Within HSE06@PBE, monoclinic ordered Cs$_{0.5}$Rb$_{1.5}$Se$_3$ (Cm, #8) (ε$_{biax}$ = -1.5% in the (001) plane) is found to have a calculated smallest direct gap of 1.487 eV.
Experimentally, SiO2 (P42/mnm) has an optical gap of 8.75 eV (single crystal, 290 K, optical absorption threshold). alpha-quartz SiO$_2$ (P3$_2$21, #154) was studied in vdW-DF-C09, where its calculated smallest direct gap equals 5.922 eV.
Within PBEsol0, monoclinic Cu$_2$SnS$_3$ (Cc, #9) (remark: doubtful: the step to a band edge, which was taken from another method's bands, may not hold here) is found to have a calculated smallest direct gap of 0.993 eV.
Within DFT-LDA, an ultrathin sheet of SnI$_2$ (at the lattice parameters of GeI$_2$) is found to have a calculated smallest direct gap of 2.541 eV.